First-principles data

According to PBE, a (111) film of YIn3 (about 11 Å thick, with Pd for the outermost In) has a workfunction of 3.33 eV.
According to LDA, the (11-20) face of 4H-SZn (5.7 Å thick film) has a valence band maximum below the vacuum level of 6.22 eV. In experiments on SZn (phase not stated), the ionisation energy is 7.5 eV (photothreshold).
According to rev-vdW-DF2, tetragonal ordered Hf0.5Zr0.5N in P4/mmm (remark: doubtful: it includes the strain energy of another functional's geometry) has an E_mix (ref. HfN and ZrN, both Fm-3m) of 2.428 meV/atom.
At the r2SCAN level, a neutral vacant C site in 2H-CSi in P6_3mc (-0.75% biaxial strain in the (0001) plane, 48-atom supercell) shows a net spin magnetization integrated over the cell of 2 Bohr magnetons and a largest on-site spin moment of 0.108 Bohr magnetons.
At the LDA level, a Ga atom occupying a Si lattice site in rhombohedral ordered Si0.5Sn0.5 in R-3m (1 of 14 replaced) (remark: doubtful: it includes the strain energy of another functional's geometry) shows a substitution energy E_sub of -0.76 eV.
According to r2SCAN, Al3Ga3PN5 in P1 has a calculated energy band gap of 2.25 eV.
According to SevenNet-0 (machine-learned potential), a neutral vacant Si site (site 2 of 11) in monoclinic CSi11 in Cm (36-atom supercell, Si-rich conditions) has a defect formation enthalpy ΔH_f of 1.47 eV.
According to PET-OMat-S (machine-learned potential), orthorhombic ordered VTa0.5Nb0.5O4 in C222 has a mean atomic volume of 12.9 Å³/atom.
According to PBEsol, the (11-20) face of rhombohedral ScGaZnO4 (scandium gallium zinc oxide) in R3m (8.2 Å thick film) has an average distance from each atom to its closest neighbor of 1.926 Å, a film thickness measured between the outermost atomic centers of 6.775 Å and a minimum distance between any two atoms of 1.851 Å.
According to PBE, the (001) face of bcc Fe in Im-3m (12.7 Å thick film) has a calculated energy band gap of 0.00 eV. In the lab, bulk Fe (Im-3m) shows a band gap of 0 eV (a metal, no gap).
According to r2SCAN, Ta substituting for Nb in Hf2Zr3NbN6 in P3m1 (1 in 4) has an electronic density of states near the Fermi level (within about 0.4 eV) of 0.266 states/eV per atom.
At the HSE03 level, the (010) face of Na2O4S-V (9.8 Å thick film) shows an electron affinity (EA) of 1.86 eV.
According to optB88-vdW, an As atom occupying a S lattice site in trigonal ordered W0.5Mo0.5S0.5Te1.5 in P3m1 (1 of 4 replaced) (remark: doubtful: it includes the strain energy of another functional's geometry) has a substitution energy E_sub of 1.49 eV.
According to PBEsol, the (100) surface of CdZn2S2Se in Imm2 (5.9 Å film) has a valence band maximum below the vacuum level of 5.76 eV.
According to PBE+D3(BJ), a Pb atom occupying a Ga lattice site in 2H-GaS (biaxial ε_∥ = +1% on (0001), doping level 1/16) has a substitution energy E_sub of 2.11 eV.
At the PET-MAD-S 1.6+D3(BJ) (machine-learned potential) level, monoclinic ordered Sc0.5In0.5N in C2/m shows a mean atomic volume of 11.8 Å³/atom.